Cr1 F6 Na1 in Fm-3m / HSE / largest spin moment on one atom 1.128 μB
Ba3 O9 Sc2 W1 in P-3m1, v_O⁰ (next to 1 W), 30-atom host supercell / r²SCAN (remark: doubtful) / largest spin moment on one atom 0.225 μB
Ge1 Pt1 Si2 Zr2, film, in (100) orientation,, approximately 8 Å thick, indexed in the ordered unit cell, with Ti on the outermost Ge sites / HSE12 / largest spin moment on one atom 1.322 μB
Ba3 Ni1 S4 in R-3c / PBEsol+U / largest spin moment on one atom 1.266 μB
calcite-type TiBO3 in R-3c / r²SCAN / largest spin moment on one atom 0.815 μB
Ge3Si in P3m1, As substituting for Si (site 1 of 4), 1 in 12 / HSE / largest spin moment on one atom 0.070 μB
(0 0 1)-oriented In1 O4 Ru1 surface in P2/c, film 10.4 angstroms in thickness / HSE (remark: not the ground state) / largest spin moment on one atom 1.703 μB
Ba2 La1 O6 Ru1 in R-3 / MGGAC (remark: not the ground state) / largest spin moment on one atom 2.246 μB; vs experimental value: Ba2 La1 O6 Ru1 (P-1): ordered moment = 1.96 μB (powder, for Ru, neutron diffraction)
V3PO7 in R3m, (11-20) surface, 12.0 Å film / HSE / largest spin moment on one atom 1.649 μB
GdNbO4 in I41/amd / BEEF-vdW / largest spin moment on one atom 6.761 μB
B5 H3 O11 Sr2 in C2, F_O (site 6 of 6), 1-in-22 replacement / HSE (remark: doubtful: the result may have an error that comes from the set-up or the analysis) / largest spin moment on one atom 0.039 μB
LaFeAl2O6 in R3 / r²SCAN (remark: not the ground state) / largest spin moment on one atom 4.028 μB
Cr1 Ra1 S2, film, in (001) orientation,, roughly 9 angstroms thick, using the ordered phase's crystallographic axes / HSE / largest spin moment on one atom 3.406 μB
F6 Ni1 Sn2, 2D form / r²SCAN / largest spin moment on one atom 1.754 μB
O6 Ru1 Sr1 Te1 in P312 / v2-sregTM / largest spin moment on one atom 1.460 μB
Mn1 Se4 Ti1 V1 in P1 / r²SCAN / largest spin moment on one atom 4.344 μB